Computed values

Within DFT-PBEsol, Al2AsInSb2 (space group Cm) (remark: without LO-TO splitting) is found to have a maximum zone-center phonon frequency (no LO-TO splitting) of 336 cm⁻¹.
GaIn2Sb3 (space group P3m1) was studied in SevenNet-l3i5 (machine-learned potential) (remark: without LO-TO splitting), where its maximum zone-center phonon frequency (no LO-TO splitting) equals 172 cm⁻¹.
Hf2S6Zr (space group R-3) ((0001) biaxial strain, ε∥ = +2%, ε⊥ = 0) was studied in vdW-DF-cx (remark: without LO-TO splitting), where its maximum zone-center phonon frequency (no LO-TO splitting) equals 318 cm⁻¹.
Within PET-OMat-S (machine-learned potential), ordered Ta0.5Nb0.5Sb (space group Cm) (remark: without LO-TO splitting) is found to have a maximum zone-center phonon frequency (no LO-TO splitting) of 232 cm⁻¹.
Within PBE+D3(BJ), AsIMgZn (space group P3m1) (remark: without LO-TO splitting) is found to have a maximum zone-center phonon frequency (no LO-TO splitting) of 351 cm⁻¹.
Within Stillinger-Weber (force field), Cd6ZnSeTe6 (space group Cm) (remark: without LO-TO splitting) is found to have a maximum zone-center phonon frequency (no LO-TO splitting) of 257 cm⁻¹.
1T-Se2Sn was studied in DFT (LDA) (remark: without LO-TO splitting), where its maximum zone-center phonon frequency (no LO-TO splitting) equals 245 cm⁻¹.
In3Sn (space group Cmmm) (ε_biax = +1.5% in the (010) plane) was studied in PET-OMAD-S (machine-learned potential) (remark: doubtful: it relaxed to a cell whose proportions differ from the given one's by over 8%; without LO-TO splitting), where its maximum zone-center phonon frequency (no LO-TO splitting) equals 112 cm⁻¹.
Within Tersoff (force field), wurtzite OZn (+2% axial strain along [11-20] at fixed cross-section) (remark: without LO-TO splitting) is found to have a maximum zone-center phonon frequency (no LO-TO splitting) of 668 cm⁻¹. Experimentally, OZn (P63mc) has a highest zone-centre phonon of 552 cm⁻¹ (the silent B1 mode, at 10 K, by inelastic neutron scattering, on a single crystal).
CdCu4O5 (space group Cm) was studied in PET-OMat-S (machine-learned potential) (remark: without LO-TO splitting), where its maximum zone-center phonon frequency (no LO-TO splitting) equals 451 cm⁻¹.
Within SevenNet-l3i5 (machine-learned potential), ordered Hf0.5Zr0.5N (space group P-6m2) (remark: without LO-TO splitting) is found to have a maximum zone-center phonon frequency (no LO-TO splitting) of 701 cm⁻¹.
Within rVV10, SnGeO2 (space group P4/nmm) (+1.5% biaxial strain in the (001) plane, other dimensions held) (remark: without LO-TO splitting) is found to have a maximum zone-center phonon frequency (no LO-TO splitting) of 491 cm⁻¹.
hcp Sn was studied in MACE-MPA-0 (machine-learned potential) (remark: without LO-TO splitting), where its maximum zone-center phonon frequency (no LO-TO splitting) equals 80 cm⁻¹. In the lab, Sn (beta-Sn, body-centred tetragonal, I41/amd) shows a highest zone-centre phonon of 125.1 cm⁻¹ (300 K, Raman scattering).
Within PET-OMat-S (machine-learned potential), ordered Mg0.25Zn0.75S0.75Se0.25 (space group P3m1) (remark: without LO-TO splitting) is found to have a maximum zone-center phonon frequency (no LO-TO splitting) of 351 cm⁻¹.
CCrNRu (space group P-6m2) was studied in PET-OMat-S (machine-learned potential) (remark: without LO-TO splitting), where its maximum zone-center phonon frequency (no LO-TO splitting) equals 661 cm⁻¹.
Within DFT-r2SCAN, ordered GaP0.5As0.5 (space group Pmn2_1) ((001) biaxial strain, ε∥ = +2%, ε⊥ = 0) (remark: without LO-TO splitting) is found to have a maximum zone-center phonon frequency (no LO-TO splitting) of 352 cm⁻¹.